First-principles data

We ran LDA on BaCaHfTiO6 (No. 82) (at p = 10 GPa) and found that its a is 5.448 angstrom, its c-axis lattice parameter is 7.948 angstrom, its crystal density is 7.036 g cm⁻³, its nearest-neighbor distance averaged over all atoms is 2.054 angstrom, its smallest first-neighbour distance of titanium is 1.923 angstrom and its maximum distance from Ti to its first-shell neighbors is 1.941 angstrom.
When MgZnSn2O6 (No. 146) (under biaxial strain of +2.4% in the (0001) plane) is calculated with PBEsol, the a is 5.418 angstrom, the c-axis lattice parameter is 13.83 angstrom, the crystal density is 5.993 g cm⁻³, the nearest-neighbor distance averaged over all atoms is 2.061 angstrom, the smallest first-neighbour distance of zinc is 2.056 angstrom and the maximum distance from Zn to its first-shell neighbors is 2.056 angstrom.
We ran rev-vdW-DF2 on Ge2SnC3 (No. 156) and found that its electronic DOS in a window of about ±0.2 eV centered on the Fermi energy is 0.192 states/eV per atom.
We ran PBEsol on TiSiN2O (No. 8) and found that its computed energy band gap is 2.1 eV.
When PtPdSe4 (No. 14) (uniaxially strained by -0.8% along [001]) is calculated with revPBE, the computed minimum direct band gap is 0.539 eV.
When Ti7Cr2Ni9 (No. 147) is calculated with PBE, the magnetization M is 0.2 Bohr magnetons per atom.
When BaSrRu2O6 (No. 123) is calculated with PBEsol (remark: doubtful: it includes the strain energy of another functional's geometry), the heat of formation is -1.8 eV/atom.
We ran PBEsol on PdCo3 (No. 166) (under biaxial strain of -1.5% in the (0001) plane) and found that its electronic DOS in a window of about ±0.2 eV centered on the Fermi energy is 1.124 states/eV per atom, its Fermi-surface average of vF is 2.958 10⁵ m/s, its spin polarization around the Fermi energy is -70.01 % and its highest spin magnetic moment among all atomic sites is 1.748 Bohr magnetons.
When ordered Hf0.75Ti0.25S2 (No. 121) is calculated with PBEsol, the computed minimum direct band gap is 0.622 eV.
We ran PET-OMat-S (machine-learned potential) on a sheet of Li3ScGa2S6 and found that its heat of formation is -1.1 eV/atom.
When Co2Ni3Si10 (No. 166) is calculated with PBEsol, the a is 3.774 angstrom, the c-axis lattice parameter is 46.31 angstrom, the crystal density is 5.013 g cm⁻³, the nearest-neighbor distance averaged over all atoms is 2.289 angstrom, the smallest first-neighbour distance of nickel is 2.305 angstrom and the maximum distance from Ni to its first-shell neighbors is 2.374 angstrom.
We ran MS2 on a sheet of SnGeSe2 and found that its EA is 4.0 eV.
When δ-MoN (P63mc) (+2.4% biaxial strain in the (0001) plane, other dimensions held) is calculated with PET-MAD-S 1.6 (machine-learned potential), the E_strain is 20.21 meV per atom and the average in-plane stress (tensile positive) is 12.94 GPa.
When Mg4ZnCdO6 (No. 6) (under biaxial strain of +0.5% in the (001) plane) is calculated with r2SCAN, the a is 5.314 angstrom, the unit-cell edge length b is 3.057 angstrom, the c-axis lattice parameter is 7.467 angstrom, the crystal density is 5.079 g cm⁻³, the nearest-neighbor distance averaged over all atoms is 2.118 angstrom and the smallest first-neighbour distance of magnesium is 2.073 angstrom.
We ran r2SCAN+rVV10 on SnReSe2Te2 (Pm) (at 3 GPa) and found that its electronic DOS in a window of about ±0.2 eV centered on the Fermi energy is 0.412 states/eV per atom.
When SnWO5 (Pm) (+1.8% shear strain between [100] and [010]) is calculated with PBE (remark: doubtful: the cells may differ in a second way, such as a distortion that only some of them made, so their differences needn't come from the stated change), the nearest-neighbor distance averaged over all atoms is 1.898 angstrom.
We ran r2SCAN on Sn2CGe (No. 115) (at p = 1.5 GPa) and found that its a is 3.907 angstrom, its c-axis lattice parameter is 5.630 angstrom, its crystal density is 6.224 g cm⁻³, its nearest-neighbor distance averaged over all atoms is 2.348 angstrom, its smallest first-neighbour distance of germanium is 2.550 angstrom and its maximum distance from Ge to its first-shell neighbors is 2.550 angstrom.
When K4PbO4 (No. 2) (at p = 1.5 GPa) is calculated with PBEsol, the volume per atom is 20 Å^3/atom. Measurements on K4PbO4 (P-1) at ambient pressure find a volume of 20.79 Å³/atom (diffraction).
We ran MACE-MPA-0 (machine-learned potential) on Li2MnF4 (No. 65) (under biaxial strain of +1% in the (001) plane) and found that its E_strain is 0.770 meV per atom and its average in-plane stress (tensile positive) is 1.002 GPa.
We ran PBE on Mg2SnSiO6 (R3) and found that its heat of formation is -2.2 eV/atom.
We ran SevenNet-0 (machine-learned potential) on simple cubic selenium (No. 221) (at p = 4.5 GPa) and found that its volume per atom is 21 Å^3/atom. When Se (P21/c) at ambient pressure is measured, the volume is 29.81 Å³/atom (299 K, diffraction).
We ran r2SCAN+D3(BJ)-ATM on Ga4ScAlN6 (No. 8) (uniaxially strained by -1.2% along [001]) and found that its computed minimum direct band gap is 2.942 eV.
When GeSb4Se4 (No. 164) (same cell size and shape as GeSb4Te4) is calculated with PBEsol, the computed energy band gap is 0.0 eV.
When ordered Hf0.5Zr0.5O2 (No. 7) is calculated with MACE-MPA-0 (machine-learned potential), the heat of formation is -3.6 eV/atom.
When gallium phosphide (GaP) (No. 166) is calculated with PBEsol, the volume per atom is 20 Å^3/atom. As measured, GaP (F-43m) has a volume of 20.24 Å³/atom (diffraction).
When ScCrB4 (No. 55) is calculated with PBE, the magnetization M is 0.0 Bohr magnetons per atom.
When InGa2P3 (No. 44) (under biaxial strain of -2% in the (001) plane) is calculated with PBE, the computed energy band gap is 1.4 eV.
When ordered Ta0.4Nb0.6C (No. 12) (same cell size and shape as Ta2Nb3N5) is calculated with PBEsol, the electronic DOS in a window of about ±0.2 eV centered on the Fermi energy is 0.313 states/eV per atom.
When LiLa2FeO6 (No. 148) (under biaxial strain of +1.2% in the (0001) plane) is calculated with r2SCAN, the volume per atom is 11 Å^3/atom.
When a 2D sheet of Ga4TeSeS2 is calculated with r2SCAN (remark: doubtful), the IP is 5.8 eV.
When fcc titanium is calculated with PBEsol, the volume per atom is 17 Å^3/atom. Experiment gives Ti (P63/mmc) a volume of 17.66 Å³/atom (diffraction).
We ran PBE0@PBE on hexagonal InGaO3 (uniaxially strained by +3% along [0001]) and found that its computed minimum direct band gap is 3.973 eV. In experiments on unstrained InGaO3 (β-Ga2O3 type, C2/m), the band gap is 3.3 eV (approximate).